Compound, Space group, Case, Functional, Remark, Result, expt.
In3Sb2, P-3m1, -, DFT (LDA), -, DOS within ~0.2 eV of EF 0.364 states/eV per atom, -
Bi2Se2IBr, No. 6, +1.6% uniaxial strain along [001], r2SCAN+D3(BJ), -, strain energy 0.844 meV per atom; uniaxial stress (tension positive) 0.495 GPa, -
HfZnCuAl, F-43m, -, MACE-MPA-0 (machine-learned potential), -, lowest zone-center optical phonon frequency (negative if imaginary) 133.1 cm⁻¹, -
Ti2MoGa, P4/mmm, on the lattice of Ti2MoAl, DFT-HSE06, -, DOS within ~0.2 eV of EF 0.411 states/eV per atom, -
ZnGeTe2, P3m1, -, vdW-DF3-opt1, -, E_f -0.20 eV/atom, -
ZrGa2, No. 191, -, DFT-PBEsol, -, unit-cell parameter a 4.082 Å; c-axis lattice parameter 3.592 Å; crystal density 7.389 g/cm3; avg. NN distance rNN 2.559 Å, -
MoCo2, No. 63, at 20 GPa, DFT-HSE06, -, theoretical VBM–CBM gap 0.00 eV, -
SnZnSe2, No. 160, at 4 GPa, DFT (LDA), -, lowest zone-center optical phonon frequency (negative if imaginary) 42.00 cm⁻¹, -
Mg2Y3Zn, No. 164, -, DFT-PBEsol, -, "bulk resistivity × MFP, basal plane 14.07 10⁻¹⁶ Ω m²; ρλ along the c-axis 17.61 10⁻¹⁶ Ω m²; Poisson's ratio from the Hill-averaged bulk and shear moduli 0.279; longitudinal sound velocity vl (polycrystalline) 4.406 km/s; transverse sound velocity vt of the polycrystalline aggregate 2.439 km/s; Debye temperature from elastic wave velocities 277.4 K", -
NaAsS2, Cc, -, DFT-PBEsol, doubtful, direction-averaged hole mass mh (harmonic mean) 0.865 m_0, -
TaO, No. 166, -, WC, -, V/N 10.9 A^3/atom, TaO (Fm-3m): volume = 10.81 Å³/atom (diffraction)
InN, F-43m, -3% biaxial strain in the (110) plane, DFT-PBEsol, -, theoretical VBM–CBM gap 0.00 eV, "unstrained InN (zincblende, F-43m): band gap = 0.61 eV (direct)"
ScCdNi4, F-43m, -2% uniaxial strain along [001], MACE-MPA-0 (machine-learned potential), -, V/N 13.5 A^3/atom, -
Li4BaP2, No. 166, on the lattice of Li4BaAs2, DFT-r2SCAN, -, avg. NN distance rNN 2.710 Å; mean distance between the phosphorus site and the 7 closest atoms 2.694 Å, -
CaPdRhP2, No. 119, -, DFT-r2SCAN, -, phonon-limited basal-plane resistivity at room temperature 54.70 μΩ-cm; c-axis electron-phonon resistivity at room temperature 15.30 μΩ-cm; EPC constant λ 0.413; electron mean free path at room temperature 7.864 nm, -
Ba2CdWO6, No. 87, -, N12-SX, doubtful, average electron effective mass 1.89 m_0, -
EuPo, No. 225, -, DFT-PBEsol, -, V/N 35.4 A^3/atom, volume = 37.93 Å³/atom (diffraction)
Pb2MgSnS4, No. 10, on the lattice of Pb2MgSnSe4, DFT-r2SCAN, without LO-TO splitting, highest-frequency Γ mode without LO–TO splitting 222 cm⁻¹, -
Cs2SnCl2I2, No. 139, "+1.6% biaxial strain in the (100) plane, other dimensions held", PET-OMAD-S+D3(BJ) (machine-learned potential), -, lowest zone-center optical phonon frequency (negative if imaginary) 24.75 cm⁻¹, -
NiPdAg2O4, No. 10, -, DFT-PBEsol, -, bulk modulus B0 134 GPa, -
MgIn8, No. 139, -, DFT-HSE06, -, V/N 25.9 A^3/atom, -
In4AlP4As, No. 119, at 1 GPa, DFT-HSE06, -, V/N 24.7 A^3/atom, -
CdGaSbS, No. 160, -, PET-MAD-S 1.6 (machine-learned potential), -, G_VRH 23.86 GPa; Young's modulus (Voigt–Reuss–Hill average) 61.94 GPa; elastic modulus C11 87.37 GPa; elastic modulus C12 32.74 GPa; elastic modulus C13 30.40 GPa; elastic modulus C33 98.34 GPa, -
Al2BN2P, No. 44, -, DFT-PBEsol, -, direction-averaged hole mass mh (harmonic mean) 0.449 m_0; G_VRH 105.3 GPa; Young's modulus (Voigt–Reuss–Hill average) 264.7 GPa; Poisson's ratio from the Hill-averaged bulk and shear moduli 0.257; HV (empirical estimate) 15.91 GPa, -
Ag3PS4, P-43m, "+1.5% biaxial strain in the (111) plane, other dimensions held", DFT-HSE06, -, lowest zone-center optical phonon frequency (negative if imaginary) 16.83 cm⁻¹, -
Sc2In3AlN6, No. 12, -, DFT-r2SCAN, -, E_f -0.84 eV/atom, -
MoRhCu4, No. 216, -, SOGGA, -, DOS within ~0.2 eV of EF 0.785 states/eV per atom, -
Hf2Mn3Ir, No. 166, -3% biaxial strain in the (11-20) plane, optPBE-vdW, not the ground state, DOS within ~0.2 eV of EF 1.040 states/eV per atom; spin polarization near the Fermi level 16.06 %; maximum local spin moment 1.583 Bohr magnetons, -
NOClF4, No. 108, at 3 GPa, r2SCAN+D3(BJ)-ATM, -, V/N 12.6 A^3/atom, -
RbCa2O6At, No. 148, -, DFT-HSE06, -, theoretical Eg^dir 3.277 eV, -
AgYSSe, No. 160, -, DFT-PBEsol, -, bulk modulus B0 73 GPa, -
tetragonal SrC2, No. 139, "-4.5% biaxial strain in the (001) plane, other dimensions held", DFT-HSE06, -, theoretical VBM–CBM gap 2.59 eV, -